formula  symmetry  case  functional  remark  result  measured
VSi5C6  #156  -  vdW-DF-cx  doubtful: it includes the strain energy of another functional's geometry  ΔH_f -0.16 eV per atom  -
cubic Laves phase NbCr2  -  -2.4% strain applied along the [110] axis  PET-OMat-S (machine-learned potential)  -  V/N 13.9 Å3/atom  unstrained NbCr2 (Fd-3m): volume 14.13 Å³/atom (diffraction)
copper(I) dicyanamide (CuC2N3)  #63  (001) in-plane biaxial strain of +1%  HSE06+D3  -  calculated direct band gap 4.144 eV  -
Nb2RuNi  P4/mmm  on the lattice of W2RuNi  BEEF-vdW  -  calculated band-gap energy 0.00 eV  -
Al2BAs3  #119  (001) in-plane biaxial strain of -0.75%  r²SCAN  -  out-of-plane strain ε_⊥ for the (001) orientation 0.540 %  -
AuSn2Bi3  #9  -  r²SCAN  -  volumetric mass density 7.880 g/cm3; mean nearest-neighbor separation 2.824 angstrom; lattice parameter along the a axis 8.132 angstrom; unit cell dimension b 14.26 angstrom; cell length c 8.173 angstrom; β (conventional cell) 109.2 °  -
K2YbCl4  #139  -  r²SCAN  -  lowest ω_opt(Γ) (< 0 if imaginary) -38.90 cm-1  -
Sc4Sb2AsTe  #65  -  optB88-vdW  doubtful: it includes the strain energy of another functional's geometry  ΔH_f -1.19 eV per atom  -